formula  theory  average volume per atom [Å³ per atom]  experiment
wurtzite BeO  PBE+D3  7  volume 6.90 Å³/atom (diffraction)